Simulation summary

Within PBEsol, layered perovskite Sr2TiO4 (remark: of the electrons alone, at long wavelengths) is found to have a n of 2.24 and a birefringence δ of 0.0662. Measurements on GdAl2 (Fd-3m) find a bulk modulus of 80 GPa. C15 GdAl2 was studied in PBE, where its bulk elastic modulus equals 76 GPa. In experiments on KCN (cubic, Fm-3m), the bulk modulus is 14.3 GPa (single crystal, 298 K, derived from single-crystal elastic constants). Within optB86b-vdW, Reuss's bound, as under hydrostatic pressure, KCN in Pmmn is found to have a bulk elastic modulus of 18 GPa. Within r²SCAN+D4, NdAlGe in I41md is found to have a longitudinal sound velocity of 5.19 km s⁻¹, a transverse sound speed cT of 3.13 km s⁻¹ and a TD of 366 K.